Calculated properties

Compound	Symmetry	Case	Method	Remark	Result	measured
CdMnTe2	P-3m1	(11-20) surface, 6.2 Å film	revPBE	-	net magnetic moment μ 1.19 μ_B/atom	-
WTi3Se5Te2S	P3m1	-	optB88-vdW	-	density of states N(E) averaged over approximately EF ± 0.4 eV 0.490 states/eV per atom	-
CsAu3O2	P-3m1	-	AM05	-	calculated max. energy gap near EF 1.693 eV; calculated HOMO-LUMO gap 1.693 eV	-
SnSSe	P3m1	sheet, 2 layers	PBE0@PBE	-	calculated band gap 2.12 eV	SnSSe (alloy, P-3m1): band gap = 1.59 eV (nanostructure, diffuse reflectance)
Ba2ZrSnO6	P4/mmm	-	r2SCAN meta-GGA	-	cell volume per atom 14.5 A^3/atom	-
In4NPAs2 (11-20)	R3m	slab thickness = 10.2 Å	DFT (PBEsol)	-	average nearest-neighbor distance 2.413 Å; separation of the film's two opposite outermost atomic planes 9.261 Å; minimum atomic pair distance r_min 2.073 Å	-
TiSi	Cmmm	(010) surface, 8.4 Å film	r²SCAN+rVV10	-	density of states N(E) averaged over approximately EF ± 0.2 eV 0.759 states/eV per atom	-
Ti5C2N3	I4/mmm	Hf replacing Ti (next to 2 C and 4 N), dopant: Hf, 20%	PW91	-	density of states N(E) averaged over approximately EF ± 0.4 eV 0.318 states/eV per atom	-
ordered W0.5Mo0.5O3	P4/nmm	vanadium replacing Mo, 1 in every 4 substituted	r2SCAN meta-GGA	-	energy of substitution 1.05 eV	-
Ti2CO (10-10)	R-3m	slab thickness = 4.3 Å	DFT (PBE)	-	density of states N(E) averaged over approximately EF ± 0.2 eV 0.680 states/eV per atom	-
HfVS4	C2/m	-	PBE+D3(BJ)	-	cell volume per atom 19.0 A^3/atom	-
Nb (110)	-	slab thickness = 18.7 Å	DFT (PBEsol)	doubtful: it includes the strain energy of another functional's geometry	surface energy γ 2.31 J m-2	Nb (Im-3m): mean surface energy = 2.1 J/m² (high temperature, printed temperature unit doubtful)
SnGe2SiO8	P-1	-	DFT (PBEsol)	-	ΔEf -1.94 eV atom⁻¹	-
Ru3CoNi4	P2/m	Cu replacing Ni (next to 4 Ni and 8 Ru), 1 in every 16 substituted	SevenNet-l3i5 (machine-learned potential)	-	energy of substitution 0.52 eV	-
alpha-Ga2O3	-	neutral O vacancy, 40-atom simulation cell	DFT-LDA	-	average displacement of first-nearest-neighbor atoms away from the defect site -0.088 Å; greatest distance moved by any host atom 0.297 Å	-
ordered Ta0.5Nb0.5N	Imm2	-	r2SCAN meta-GGA	-	density of states N(E) averaged over approximately EF ± 0.4 eV 0.066 states/eV per atom	-